First-principles data

[r²SCAN] Zr₃Rh₂PdAl₃(101̄0) surface (space group P6̄2m), slab thickness = 18.5 Å: density of states N(E) averaged over approximately EF ± 0.2 eV = 0.597 states/eV per atom
[PET-OMat-S (machine-learned potential)] BaPt (space group P63/mmc), (11-20) surface, 5.0 Å film: specific surface energy = 0.37 J m-2
[r²SCAN] TaAg₃ (space group P4/mmm): density of states N(E) averaged over approximately EF ± 0.4 eV = 0.550 states/eV per atom
[LDA] Ti₆CuTe₂, (10-10) film, film thickness ~12 Å, plane indexed on the ordered lattice (remark: doubtful: the cells may be in different spin or electronic states, so their differences needn't come from the stated change): workfunction = 3.48 eV
[r²SCAN] Nb4N5 (space group I4/m), (100) surface, 10.2 Å film: density of states N(E) averaged over approximately EF ± 0.2 eV = 0.301 states/eV per atom
[r2SCAN+D3(BJ)-ATM] pyrite-type RhO₂(001) surface, slab thickness = 14.4 Å: density of states N(E) averaged over approximately EF ± 0.2 eV = 0.825 states/eV per atom
[SCAN+rVV10] Y₂LuScO₆(112̄0) surface (space group P6̄m2), slab thickness = 7.2 Å: ionization potential (IP) = 4.90 eV
[r2SCAN+D3(BJ)] Nb₅WCN₅ (space group Cm): density of states N(E) averaged over approximately EF ± 0.4 eV = 0.200 states/eV per atom
[r2SCAN+rVV10] SnZrO₃ (space group R3̄), sheet, 3-layer-thick film (remark: doubtful: the cell may not be fully relaxed): separation of the outermost nuclei along the surface normal = 17.83 Å, average interlayer spacing = 6.724 Å
[HSE06] hexagonal Ga₂S₃ (space group P6₁): computed largest spacing between adjacent energy levels near the Fermi level = 2.904 eV, computed highest occupied to lowest unoccupied eigenvalue gap = 2.904 eV; vs measured: Ga2S3 (monoclinic, Cc): band gap 3.05 eV (single crystal, 300 K, thermoreflectance)
[PBEsol] PtPd₉Au₂ (space group P4/mmm), neutral Au monovacancy, cell size N_atoms = 24: density of states N(E) averaged over approximately EF ± 0.4 eV = 1.503 states/eV per atom
[LDA] ordered CdSn₀.₅Ge₀.₅As₂ (space group I4̄): computed highest occupied to lowest unoccupied eigenvalue gap = 0.123 eV
[HSE06] ordered GaP₀.₂₅As₀.₂₅Sb₀.₅ (space group Pmm2), neutral antisite As on the Ga sublattice (next to 2 P and 2 Sb), cell size N_atoms = 32: computed largest spacing between adjacent energy levels near the Fermi level = 0.636 eV, computed highest occupied to lowest unoccupied eigenvalue gap = 0.636 eV
[r²SCAN] In₈N₅As₃ (space group P3m1), Pb-on-In substitution (site 2 of 8), 1 out of 24: density of states N(E) averaged over approximately EF ± 0.4 eV = 0.131 states/eV per atom
[HSE06] Sr₂Cu₄ZnSi₃ (space group P4̄m2), neutral Si monovacancy (5-fold site), cell size N_atoms = 30: density of states N(E) averaged over approximately EF ± 0.4 eV = 0.328 states/eV per atom
[rMS-RPBEl] V2PtSi2 (space group P4/mbm), Mo substituting for V, 1 in 12 (remark: doubtful: it includes the strain energy of another functional's geometry): substitution energy E_sub = 0.56 eV
[r²SCAN] Cd₃S₂Se (space group Fdd2): average volume per atom = 26.5 Å³ per atom
[WC] NbS (space group P3̄m1), Bi-on-Nb substitution, 1 out of 18 (remark: doubtful: it includes the strain energy of another functional's geometry): substitution energy E_sub = 4.63 eV
[r2SCAN-L] MgZrRh(001) surface (space group Pnma), slab thickness = 16.3 Å: workfunction = 3.45 eV
[PBEsol] La₃TiAl₂O₉ (space group Cmmm), neutral La monovacancy (site 2 of 2), 30-atom host supercell, chemical potentials taken from the elemental phases (remark: doubtful): formation enthalpy = 5.47 eV
[vdW-DF-C09] ordered In₀.₄Ga₀.₆As (space group Cm), neutral native Ga interstitial, 30-atom host supercell, chemical potentials taken from the elemental phases (remark: doubtful: it includes the strain energy of another functional's geometry): formation enthalpy = 2.44 eV
[PBEsol] RuRhAl12 (space group Amm2), neutral B interstitial, 28-atom cell: density of states N(E) averaged over approximately EF ± 0.4 eV = 0.324 states/eV per atom
[r2SCAN+D3(BJ)-ATM] Ag2HgSnTe4 (space group I-42m), Li substituting for Hg, 1 in 4 (remark: doubtful): substitution energy E_sub = -1.27 eV
[r2SCAN+D3(BJ)] NbMo₃S₂Se₆ (space group P6̄m2), As-on-Se substitution (site 3 of 3), 1 out of 18: cell parameter a = 3.310 Å, c = 25.36 Å, doped-site bond distance d_avg, averaged over the 3 nearest neighbours = 2.519 Å, volumetric strain based on volume per atom = -0.705 %
[HSE06] CoPt₂Ni₄, (100) film, thickness ≈ 8 Å, indices referred to the ordered cell, Fe substituted for the outermost Pt: net spin moment = 1.35 μB per atom
[r²SCAN] NbRhSb (space group F-43m): cell parameter a = 6.191 Å, mass per unit volume = 8.889 g/cm³, average nearest-neighbor distance ⟨dNN⟩ = 2.681 Å, shortest nearest-neighbor distance = 2.681 Å
[r²SCAN] Sc₄P₃Te (space group P6₃/mmc): density of states N(E) averaged over approximately EF ± 0.4 eV = 0.269 states/eV per atom
[r²SCAN] ordered In₀.₈Ga₀.₂P₀.₄As₀.₆(100) surface (space group C2), slab thickness = 9.3 Å: EA = 3.58 eV
[PBEsol] MgIn₂ (space group C2/c), Cu-on-Mg substitution, 1 out of 8: density of states N(E) averaged over approximately EF ± 0.4 eV = 0.400 states/eV per atom
[HSE06] ordered In₀.₂Ga₀.₈As₀.₄Sb₀.₆ (space group Cm), P-on-Sb substitution (next to 4 Ga), 1 out of 9: substitution energy E_sub = -0.25 eV
[r²SCAN] CuGa₄AlO₈ (space group F4̄3m), neutral antisite Al on the Ga sublattice, cell size N_atoms = 28: avg. 1NN radial relaxation around the defect (+ outward, − inward) = -0.060 Å, maximum host-atom displacement Δr_max = 0.072 Å
[rVV10] Sb₂S₃ (space group P1̄), Si-on-Sb substitution (site 3 of 4), 1 out of 16: substitution energy E_sub = 0.40 eV